Computed values

r2SCAN run on AlO4ScZn (R3m), uniaxial strain ε = -2.4% along [0001] finished: mean lattice thermal conductivity at 300 K = 17.86 W/(m K), lattice thermal conductivity across the c axis at 300 K = 21.20 W/(m K), lattice thermal conductivity along the c axis at 300 K = 11.18 W/(m K), mean lattice thermal conductivity at 300 K with a single isotope of each element = 18.21 W/(m K)
r2SCAN run on BaOSZn (Cmcm) finished: mean lattice thermal conductivity at 300 K = 3.236 W/(m K), mean lattice thermal conductivity at 300 K with a single isotope of each element = 3.257 W/(m K)
PBEsol run on In4AlAs2Bi3 (Imm2) (remark: doubtful; metallic, and in good metals electrons carry most of the heat; the lattice part leaves out scattering by electrons, so may be too high) finished: mean lattice thermal conductivity at 300 K = 1.566 W/(m K), mean lattice thermal conductivity at 300 K with a single isotope of each element = 1.566 W/(m K)
r2SCAN run on ordered Mg0.75Zn0.25Se (P-43m) finished: mean lattice thermal conductivity at 300 K = 15.23 W/(m K), mean lattice thermal conductivity at 300 K with a single isotope of each element = 16.27 W/(m K)
PET-OMat-S (machine-learned potential) run on Mg2O4Si (P-3m1), biaxially strained by +1% in the (0001) plane finished: mean lattice thermal conductivity at 300 K = 5.469 W/(m K), lattice thermal conductivity across the c axis at 300 K = 3.512 W/(m K), lattice thermal conductivity along the c axis at 300 K = 9.383 W/(m K), mean lattice thermal conductivity at 300 K with a single isotope of each element = 5.550 W/(m K) [expt.: unstrained Mg2O4Si (forsterite, Pnma): thermal conductivity = 3.3 W/(m K) (ceramic), thermal conductivity = 3 W/(m K) (ceramic, 298 K), thermal conductivity = 5.573 W/(m K)]
PET-OMat-S (machine-learned potential) run on scheelite-type O4VY finished: mean lattice thermal conductivity at 300 K = 5.427 W/(m K), lattice thermal conductivity across the c axis at 300 K = 5.902 W/(m K), lattice thermal conductivity along the c axis at 300 K = 4.477 W/(m K), mean lattice thermal conductivity at 300 K with a single isotope of each element = 5.430 W/(m K) [expt.: O4VY (I41/amd): thermal conductivity = 9.5 W/(m K) (single crystal, along c, undoped, approximate literature average), thermal conductivity = 8.9 W/(m K) (in the basal plane, 295 K, quasi-one-dimensional flash method)]
PET-OMAD-S (machine-learned potential) run on Al4CN2O (I-42m) finished: mean lattice thermal conductivity at 300 K = 84.34 W/(m K), lattice thermal conductivity across the c axis at 300 K = 85.01 W/(m K), lattice thermal conductivity along the c axis at 300 K = 83.00 W/(m K), mean lattice thermal conductivity at 300 K with a single isotope of each element = 84.47 W/(m K)
PET-OMat-S (machine-learned potential) run on ordered Mg0.5Zn0.5Te (Pmn21) finished: mean lattice thermal conductivity at 300 K = 8.337 W/(m K), mean lattice thermal conductivity at 300 K with a single isotope of each element = 8.572 W/(m K)
PET-MAD-S 1.6 (machine-learned potential) run on B6P (R-3m), pressurized to 10 GPa finished: mean lattice thermal conductivity at 300 K = 157.6 W/(m K), lattice thermal conductivity across the c axis at 300 K = 169.6 W/(m K), lattice thermal conductivity along the c axis at 300 K = 133.6 W/(m K), mean lattice thermal conductivity at 300 K with a single isotope of each element = 175.3 W/(m K) [expt.: B6P (R-3m) at ambient pressure: thermal conductivity = 0.38 W/(cm K) (polycrystal, 298 K, impure oligocrystalline sample); B6P (boron carbide type, R-3m) at ambient pressure: thermal conductivity = 38 W/(m K) (polycrystal, 300 K)]
PET-MAD-S 1.6+D3(BJ) (machine-learned potential) run on F6HfLi2 (P-31m) finished: mean lattice thermal conductivity at 300 K = 3.815 W/(m K), lattice thermal conductivity across the c axis at 300 K = 3.442 W/(m K), lattice thermal conductivity along the c axis at 300 K = 4.562 W/(m K), mean lattice thermal conductivity at 300 K with a single isotope of each element = 3.822 W/(m K)
PBEsol run on AgAlSe2 (P-4m2) (remark: doubtful: two programs disagree under PBEsol) finished: mean lattice thermal conductivity at 300 K = 1.754 W/(m K), lattice thermal conductivity across the c axis at 300 K = 2.046 W/(m K), mean lattice thermal conductivity at 300 K with a single isotope of each element = 1.762 W/(m K)
PET-OMAD-S (machine-learned potential) run on As2Mg2Sr (P-3m1), uniaxial strain ε = +4.5% along [0001] finished: mean lattice thermal conductivity at 300 K = 4.824 W/(m K), lattice thermal conductivity across the c axis at 300 K = 4.926 W/(m K), lattice thermal conductivity along the c axis at 300 K = 4.622 W/(m K), mean lattice thermal conductivity at 300 K with a single isotope of each element = 4.869 W/(m K)
PET-OMAD-S (machine-learned potential) run on SrCaF4 (P4/mmm), 1 + 1 superlattice finished: mean lattice thermal conductivity at 300 K = 4.657 W/(m K), lattice thermal conductivity across the c axis at 300 K = 5.066 W/(m K), lattice thermal conductivity along the c axis at 300 K = 3.839 W/(m K), mean lattice thermal conductivity at 300 K with a single isotope of each element = 4.664 W/(m K) [expt.: SrCaF4 (alloy, Fm-3m): thermal conductivity = 3.38 W/(m K) (295 K)]
PET-OMat-S (machine-learned potential) run on OZn (F-43m), +3.38% shear deformation between [001] and [110] finished: mean lattice thermal conductivity at 300 K = 50.61 W/(m K), mean lattice thermal conductivity at 300 K with a single isotope of each element = 55.62 W/(m K) [expt.: unstrained OZn (P63mc): thermal conductivity = 54 W/(m K) (300 K, handbook value)]
r2SCAN run on InNaS2 (R3m) finished: mean lattice thermal conductivity at 300 K = 2.860 W/(m K), lattice thermal conductivity across the c axis at 300 K = 3.387 W/(m K), lattice thermal conductivity along the c axis at 300 K = 1.806 W/(m K), mean lattice thermal conductivity at 300 K with a single isotope of each element = 2.863 W/(m K)
PET-OMat-S (machine-learned potential) run on MgN2Zr (R-3m) finished: mean lattice thermal conductivity at 300 K = 14.16 W/(m K), lattice thermal conductivity across the c axis at 300 K = 15.77 W/(m K), lattice thermal conductivity along the c axis at 300 K = 10.94 W/(m K), mean lattice thermal conductivity at 300 K with a single isotope of each element = 14.58 W/(m K)
PET-MAD-S 1.6 (machine-learned potential) run on GaN finished: mean lattice thermal conductivity at 300 K = 218.2 W/(m K), lattice thermal conductivity across the c axis at 300 K = 219.0 W/(m K), lattice thermal conductivity along the c axis at 300 K = 216.7 W/(m K), mean lattice thermal conductivity at 300 K with a single isotope of each element = 297.7 W/(m K) [expt.: thermal conductivity = 2 W/(cm K) (wurtzite), thermal conductivity = 2 W/(cm K) (single crystal, 1e+18 carriers per cm³, in the basal plane, 298 K, n-type, laser flash), thermal conductivity = 2 W/(cm K) (single crystal, 1e+18 carriers per cm³, along c, 298 K, n-type, laser flash)]
PET-OMAD-S (machine-learned potential) run on AlInN4Sc2 (P3m1), pressurized to 12 GPa finished: mean lattice thermal conductivity at 300 K = 26.78 W/(m K), lattice thermal conductivity across the c axis at 300 K = 23.32 W/(m K), lattice thermal conductivity along the c axis at 300 K = 33.72 W/(m K), mean lattice thermal conductivity at 300 K with a single isotope of each element = 26.82 W/(m K)
r2SCAN run on delafossite AlCuO2 (R-3m) finished: mean lattice thermal conductivity at 300 K = 64.18 W/(m K), lattice thermal conductivity across the c axis at 300 K = 58.57 W/(m K), lattice thermal conductivity along the c axis at 300 K = 75.39 W/(m K), mean lattice thermal conductivity at 300 K with a single isotope of each element = 65.11 W/(m K) [expt.: thermal conductivity = 3.5 W/(m K) (delafossite, 298 K, bulk material), thermal conductivity = 3.5 W/(m K) (delafossite, 298 K)]
PBEsol run on ordered Zr0.5Ti0.5O2 (C2), biaxially strained by +1.5% in the (001) plane (remark: doubtful: two programs disagree under PBEsol) finished: mean lattice thermal conductivity at 300 K = 5.055 W/(m K), mean lattice thermal conductivity at 300 K with a single isotope of each element = 5.074 W/(m K)
PET-OMat-S (machine-learned potential) run on Ga4MgO8Zn (F-43m) finished: mean lattice thermal conductivity at 300 K = 16.61 W/(m K), mean lattice thermal conductivity at 300 K with a single isotope of each element = 16.83 W/(m K) [expt.: Zn0.5Mg0.5Ga2O4 (alloy, spinel, Fd-3m): thermal conductivity = 10.34 W/(m K) (single crystal, 298 K)]
PET-MAD-S 1.6+D3(BJ) (machine-learned potential) run on Mg2N3Ta (Cmc21) finished: mean lattice thermal conductivity at 300 K = 31.52 W/(m K), mean lattice thermal conductivity at 300 K with a single isotope of each element = 32.33 W/(m K)
PET-OMAD-S (machine-learned potential) run on Al5As5InP (Pmm2), pressurized to 2 GPa finished: mean lattice thermal conductivity at 300 K = 20.88 W/(m K), mean lattice thermal conductivity at 300 K with a single isotope of each element = 20.90 W/(m K)
PET-MAD-S 1.6+D3(BJ) (machine-learned potential) run on I2Mg (R-3m) finished: mean lattice thermal conductivity at 300 K = 2.751 W/(m K), lattice thermal conductivity across the c axis at 300 K = 3.770 W/(m K), lattice thermal conductivity along the c axis at 300 K = 0.714 W/(m K), mean lattice thermal conductivity at 300 K with a single isotope of each element = 2.753 W/(m K)
PET-MAD-S 1.6 (machine-learned potential) run on ordered GeS0.5Te0.5 (Cm), biaxially strained by +0.5% in the (001) plane (remark: doubtful: it relaxed to a cell whose proportions differ from the given one's by over 8%) finished: mean lattice thermal conductivity at 300 K = 1.659 W/(m K), mean lattice thermal conductivity at 300 K with a single isotope of each element = 1.674 W/(m K)
PET-OMat-S (machine-learned potential) run on ordered AlP0.75As0.25 (Amm2), biaxially strained by -4.5% in the (010) plane finished: mean lattice thermal conductivity at 300 K = 40.10 W/(m K), mean lattice thermal conductivity at 300 K with a single isotope of each element = 40.10 W/(m K)
PET-MAD-S 1.6+D3(BJ) (machine-learned potential) run on AlBAs2 (R3m), -1% biaxial strain in the (0001) plane finished: mean lattice thermal conductivity at 300 K = 90.98 W/(m K), lattice thermal conductivity across the c axis at 300 K = 91.05 W/(m K), lattice thermal conductivity along the c axis at 300 K = 90.86 W/(m K), mean lattice thermal conductivity at 300 K with a single isotope of each element = 91.89 W/(m K)
r2SCAN run on C2HfSi (P63mc), pressurized to 2.5 GPa (remark: doubtful: two programs disagree under PBEsol) finished: mean lattice thermal conductivity at 300 K = 39.69 W/(m K), lattice thermal conductivity across the c axis at 300 K = 46.05 W/(m K), lattice thermal conductivity along the c axis at 300 K = 26.95 W/(m K), mean lattice thermal conductivity at 300 K with a single isotope of each element = 40.85 W/(m K)
PET-MAD-S 1.6 (machine-learned potential) run on zincblende Si0.5Ge0.5 (F-43m) finished: mean lattice thermal conductivity at 300 K = 152.1 W/(m K), mean lattice thermal conductivity at 300 K with a single isotope of each element = 218.2 W/(m K)
PET-MAD-S 1.6+D3(BJ) (machine-learned potential) run on BeO (I4/m), biaxially strained by +1.5% in the (001) plane finished: mean lattice thermal conductivity at 300 K = 93.03 W/(m K), lattice thermal conductivity across the c axis at 300 K = 75.81 W/(m K), lattice thermal conductivity along the c axis at 300 K = 127.5 W/(m K), mean lattice thermal conductivity at 300 K with a single isotope of each element = 93.34 W/(m K) [expt.: unstrained BeO (P63mc): thermal conductivity = 220 W/(m K), thermal conductivity = 2.5 W/(cm K) (approximate); unstrained BeO (bromellite, P63mc): thermal conductivity = 370 W/(m K) (in the basal plane)]
r2SCAN run on MgZnO2 (I41/amd), at 5 GPa finished: mean lattice thermal conductivity at 300 K = 21.19 W/(m K), lattice thermal conductivity across the c axis at 300 K = 22.01 W/(m K), lattice thermal conductivity along the c axis at 300 K = 19.55 W/(m K), mean lattice thermal conductivity at 300 K with a single isotope of each element = 21.56 W/(m K)
r2SCAN run on NaCl-type MgSe, uniaxial strain ε = -1.5% along [111] finished: mean lattice thermal conductivity at 300 K = 11.43 W/(m K), lattice thermal conductivity across the c axis at 300 K = 11.17 W/(m K), lattice thermal conductivity along the c axis at 300 K = 11.95 W/(m K), mean lattice thermal conductivity at 300 K with a single isotope of each element = 11.83 W/(m K)